First-principles data

LDA gives alpha-titanium tribromide a density of states within about 0.2 eV of the Fermi level of 0.727 states/eV per atom, a spin polarisation near the Fermi level of 96.85 % and a largest spin moment on one atom of 0.854 μB.
In the lab, ScSb (Fm-3m) shows a = 5.859 Å (diffraction). PBE predicts that rock-salt scandium antimonide (Fm-3m, cubic) has a lattice constant a of 5.878 Å, a density of 5.451 g/cm³, a mean distance to the nearest neighbour of 2.939 Å and a shortest distance between two atoms of 2.939 Å.